{"compound": "Sr3As4O12Cl2", "space_group": "No. 147", "method": "r2SCAN+rVV10", "bulk modulus [GPa]": 50}
{"compound": "V2O3", "space_group": "No. 2", "method": "r2SCAN+U", "atomic volume [Å3/atom]": 10.4, "measured": "V2O3 (R-3c): volume 9.86 Å³/atom (diffraction)"}
{"compound": "NbCaO2N", "space_group": "No. 26", "method": "DFT (r2SCAN)", "net magnetization [μB per atom]": 0.00}
{"compound": "MnAlO4H", "space_group": "No. 6", "method": "hybrid DFT (HSE06)", "theoretical band gap [eV]": 3.12}
{"compound": "Pt4Ti3Sb4", "space_group": "No. 121", "method": "GLLB-SC", "band gap calculated with the GLLB-SC functional [eV]": 1.19}
{"compound": "Ga2Ge7", "space_group": "No. 164", "method": "DFT (r2SCAN)", "density [g cm⁻³]": 5.22, "formation energy with respect to competing phases [meV/atom]": 79, "cohesive energy per atom [eV atom⁻¹]": 3.57, "total DOS at the Fermi energy [per eV per atom]": 0.12}
{"compound": "MoLaO3", "space_group": "No. 62", "system": "transition: Néel", "method": "r2SCAN disordered spins", "Néel temperature in the mean-field approximation from disordered local moments [K]": 659}
{"compound": "Zn3CuIr", "space_group": "No. 65", "method": "DFT (r2SCAN)", "rigidity modulus [GPa]": 58, "elastic modulus [GPa]": 155}
{"compound": "ReOs3O8", "space_group": "No. 71", "method": "DFT (r2SCAN)", "density [g cm⁻³]": 11.32, "cohesive energy per atom [eV atom⁻¹]": 5.70, "total DOS at the Fermi energy [per eV per atom]": 0.30}
{"compound": "Ni3Cr4V8Si", "space_group": "No. 65", "method": "DFT (r2SCAN)", "bulk modulus [GPa]": 184}
{"compound": "Y3Se2S", "space_group": "No. 71", "method": "DFT (r2SCAN)", "density [g cm⁻³]": 5.50, "formation energy with respect to competing phases [meV/atom]": 14, "cohesive energy per atom [eV atom⁻¹]": 5.49, "total DOS at the Fermi energy [per eV per atom]": 0.45}
{"compound": "IrLi4O4", "space_group": "No. 87", "method": "DFT (r2SCAN)", "min ω_opt(Γ) [1/cm]": 178}
{"compound": "SrSe2", "space_group": "No. 140", "method": "DFT (r2SCAN)", "net magnetization [μB per atom]": 0.00}
{"compound": "Pt3P4", "space_group": "P21/c", "method": "r2SCAN+rVV10", "heat of formation [eV atom⁻¹]": -0.64}
{"compound": "MoRh2Cu", "space_group": "P4/mmm", "method": "DFT (r2SCAN)", "heat of formation [eV atom⁻¹]": 0.00}
{"compound": "VBiSiO6", "space_group": "No. 14", "method": "r2SCAN+rVV10", "net magnetization [μB per atom]": 0.00}
{"compound": "IrLaCl", "space_group": "No. 164", "method": "DFT (r2SCAN)", "net magnetization [μB per atom]": 0.00}
{"compound": "CoBi2O5", "space_group": "No. 2", "method": "r2SCAN+U+rVV10", "heat of formation [eV atom⁻¹]": -1.23}
{"compound": "Pt2CoFe6 (105) surface", "space_group": "No. 139", "method": "DFT (r2SCAN)", "E_vac − E_F [eV]": 4.36}
{"compound": "Ti2GeO3", "space_group": "No. 5", "method": "r2SCAN+U", "largest local moment [Bohr magnetons]": 0.63, "spontaneous magnetization [T]": 0.00}
{"compound": "C20H2O10N20Se18", "space_group": "No. 2", "method": "r2SCAN+D4", "atomic volume [Å3/atom]": 16.3}
{"compound": "NiCaO2", "space_group": "No. 227", "method": "r2SCAN+U", "density [g cm⁻³]": 4.87, "formation energy with respect to competing phases [meV/atom]": 65}
{"compound": "YZnGaO4", "space_group": "Pnma", "method": "DFT (r2SCAN)", "atomic volume [Å3/atom]": 12.7}
{"compound": "Al7O2F17", "space_group": "No. 9", "method": "DFT (r2SCAN)", "net magnetization [μB per atom]": 0.00}